GFN1-xTB (tight binding) gives CaF2-type CoSi₂ (under biaxial strain of +1.6% in the (001) plane) a cell volume per atom of 13.8 Å^3/atom. In the lab, unstrained CoSi2 (Fm-3m) shows a volume of 12.87 Å³/atom (diffraction).
PBE predicts that NiCu [#221] (remark: doubtful) has a DOS near E_F (about ±0.2 eV) of 1.240 states/eV per atom and a DOS spin polarization near E_F of -49.82 %.
PBEsol predicts that La8N4S3Se3 [Pm] (-2.25% biaxial strain in the (001) plane) has a d_max from N to its first coordination shell of 2.417 Å and a lattice strain Δd/d_0 of the (001) planes of 1.878 %.
PBE+rVV10L predicts that 3R-NbS₂ has a cell volume per atom of 19.7 Å^3/atom.
HSE06@PBE gives Sr2SnZrO6 [P4/mmm] a calculated band gap of 5.45 eV.
r2SCAN+D3(BJ) gives In4TeSeS2 [P3m1] a calculated E_g^dir of 0.609 eV.
GW (G0W0 from PBE) predicts that BaTiO₃ [#38] (under biaxial strain of -0.8% in the (001) plane) has a calculated E_g^dir of 3.859 eV. Experiment gives unstrained BaTiO3 (tetragonal, P4mm) a smallest direct gap of 3.13 eV (single crystal, 298 K, from k^2 extrapolation, optical absorption edge).
rev-vdW-DF2 predicts that CdGePCl [#156] (in the unit cell of CdSnPCl) has an average nearest-neighbour interatomic distance of 2.672 Å and a mean distance between the germanium site and the 3 closest atoms of 2.652 Å.
r²SCAN gives Cr₂MoO₉ [#65] (remark: doubtful) a DOS near E_F (about ±0.4 eV) of 0.307 states/eV per atom.
PBEsol gives Pd2GeSi [Pmn21] (+0.75% biaxial strain in the (001) plane) a DOS near E_F (about ±0.2 eV) of 0.240 states/eV per atom, an energy relative to the unstrained structure of 1.038 meV per atom and an average in-plane stress (tensile positive) of 1.499 GPa.
LDA gives Ge₂Si₃C₃Sn₂ [#160] (under biaxial strain of +1% in the (0001) plane) a cell volume per atom of 16.3 Å^3/atom.
EAM (force field) gives Pt₄CuAl₁₀ [#139] (+2.4% [110] uniaxial strain, lateral dimensions fixed) an energy relative to the unstrained structure of 3.004 meV per atom and a tension-positive uniaxial stress of 2.142 GPa.
MACE-MPA-0 (machine-learned potential) predicts that hexagonal antiperovskite Ba₃NBi has a lowest zone-centre optic mode frequency (negative when imaginary) of 18.45 cm-1.
rev-vdW-DF2 gives LiInHf₂O₆ [#25] (at a pressure of 6 GPa) an electron effective mass m* of 0.50 m0.
BLYP predicts that NbV₂MoS₆ [#146] (remark: doubtful: it relaxed to a cell whose proportions differ from the given one's by over 8%) has a magnetic moment per atom of 0.26 μB per atom.
PBE+D3(BJ) gives TaAsCl [P63mc] a DOS near E_F (about ±0.4 eV) of 0.563 states/eV per atom and a total energy with respect to the P-6m2 configuration with 33% unlike-atom pairs of -52.73 meV per atom.
PBEsol gives hexagonal close-packed La a cell volume per atom of 34.6 Å^3/atom. When La (Fm-3m) is measured, the volume is 37.13 Å³/atom (diffraction).
PBEsol predicts that CoCuAl [#216] (under biaxial strain of +1% in the (111) plane) has a DOS near E_F (about ±0.2 eV) of 1.040 states/eV per atom, a ⟨v_F⟩ of 2.554 10⁵ m/s, a DOS spin polarization near E_F of -41.27 % and a largest atomic spin magnetic moment of 0.665 μB.
r2SCAN+rVV10 gives NbMo3S4Se4 [P3m1] (+4.5% biaxial strain in the (0001) plane) a DOS near E_F (about ±0.4 eV) of 0.233 states/eV per atom.
PBE gives Sn₂Pb₃Ge₅ [#119] (remark: doubtful: it includes the strain energy of another functional's geometry) a formation enthalpy of 0.19 eV/atom.
PET-OMat-S (machine-learned potential) gives CsPbBr₂I [#123] (chemically ordered, Pmmm) an E − E(P4/mmm ordering) of -0.164 meV per atom.
PET-OMAD-S (machine-learned potential) predicts that TiN has a G_Hill of 167.0 GPa, a Young's modulus (Voigt–Reuss–Hill average) of 418.8 GPa, a single-crystal elastic constant C11 of 595.5 GPa, a single-crystal elastic constant C12 of 127.5 GPa, a single-crystal elastic constant C44 of 132.9 GPa and a VRH Poisson's ratio of 0.254. In experiments on it, the shear modulus is 210 GPa (polycrystal, 298 K), the Young's modulus is 350 GPa, the C11 is 625 GPa (cubic), the C12 is 171 GPa (cubic), the C44 is 163 GPa (cubic) and the Poisson's ratio is 0.19 (cubic).
PBE gives β-Si₃N₄ (under biaxial strain of -1% in the (10-10) plane) an electron effective mass m* of 0.50 m0. Experimentally, Si3N4 (amorphous) has an electron mass of 0.5 m_e (film, approximate value).
r²SCAN predicts that MoC₂ [#180] has a cell volume per atom of 8.8 Å^3/atom.